First-principles data

We ran PBEsol on C1 Hf1 N1 Zr1 [P21/m, monoclinic] and found that its ΔHf is -1.5 eV atom⁻¹. When cubic SrTiO3 [Pm-3m, cubic] (under an applied pressure of 4.5 GPa) is calculated with PBEsol, the lattice constant a is 3.866 Å, the ρ_calc is 5.273 g/cm³, the average nearest-neighbor distance ⟨dNN⟩ is 2.093 Å, the shortest Ti–X distance (X in the first shell) is 1.933 Å, the longest Ti–neighbour distance in the first coordination sphere is 1.933 Å and the volumetric strain is -2.282 %. As measured, SrTiO3 (Pm-3m) at ambient pressure has a density of 5.122 g/cm³ (293 K). As measured, SrTiO3 (perovskite, Pm-3m) at ambient pressure has a = 3.905 Å (298 K). When N5 V2 W3 [P-6m2, hexagonal] (under uniaxial strain of +2.4% in the [0001] direction, other dimensions fixed) is calculated with vdW-DF-cx, the DOS within ~0.2 eV of EF is 0.373 states/eV per atom. We ran r2SCAN on a free-standing 2D crystal of S1 Se3 Sn1 Ti1 and found that its calculated bandgap energy is 0.0 eV. We ran vdW-DF-cx on NiCuZn2 [Pmmm] and found that its compression modulus is 151 GPa. When CaCdO2 [P4/mmm] is calculated with HSE06@PBE, the calculated bandgap energy is 1.7 eV. Measurements on Cd0.5Ca0.5O (alloy, Fm-3m) find an optical gap of 2.83 eV. When Ba1 Ca1 H18 Re2 [P-3m1, trigonal] (+1.2% uniaxial strain parallel to [0001]) is calculated with HSE06, the calculated bandgap energy is 4.7 eV. When Cd1 O2 Zn1 [P3m1, trigonal] (biaxially strained by +1.5% in the (0001) plane) is calculated with PBEsol, the εzz (z normal to the (0001) plane) is -1.555 %. We ran GFN1-xTB (tight binding) on Ge7 Si1 [P3m1, trigonal] and found that its Hill shear modulus is 34.14 GPa, its polycrystalline Young's modulus (Hill) is 88.11 GPa, its single-crystal elastic constant C11 is 120.6 GPa, its single-crystal elastic constant C12 is 50.54 GPa, its single-crystal elastic constant C13 is 40.11 GPa and its single-crystal elastic constant C33 is 128.0 GPa. When In5Ga3O12 [P1] (-1% biaxial strain in the (001) plane) is calculated with PBE, the average volume per atom is 11 Å³/atom. We ran PET-MAD-S 1.6 (machine-learned potential) on wurtzite InAs [P63mc] and found that its lowest zone-centre optic mode frequency (negative when imaginary) is 48.47 cm-1. When fluorite-type SrF2 (biaxially strained by -2% in the (110) plane) is calculated with LDA (remark: without LO-TO splitting), the top zone-centre optical mode is 320 cm-1. When unstrained SrF2 (fluorite, Fm-3m) is measured, the highest zone-centre phonon is 383 cm⁻¹ (300 K).